{"formula": "CoDySi", "sg": "Pnma, No. 62", "xc": "PBE", "cell parameter a [Å]": 6.917, "lattice parameter b [Å]": 4.191, "length of lattice vector c [Å]": 6.842, "observed": "a = 6.866, b = 4.158, c = 7.086 Å (diffraction, on the paper's own axes)"}
{"formula": "ordered In0.5GaAl0.5O3", "sg": "Cm, No. 8", "xc": "LAK", "remark": "doubtful: it includes the strain energy of another functional's geometry", "E_f [eV per atom]": -2.41}